crystal & symmetry & functional & average volume per atom [Å3/atom] & experimental value \\
\hline
rhombohedral Ga$_{3}$ScZn$_{2}$O$_{8}$ & R$\bar{3}$m, rhombohedral & hybrid DFT (HSE06) & 11 & - \\
tetragonal Zn$_{2}$NbTi & P4/mmm, tetragonal & hybrid DFT (HSE06) & 16 & - \\
rhombohedral AlInO$_{3}$ & R3m, rhombohedral & DFT-LDA & 11 & - \\
hexagonal AuCaGe & P$\bar{6}$m2, hexagonal & optB86b-vdW+U & 21 & AuCaGe (Pnma): volume 20.76 Å³/atom (diffraction) \\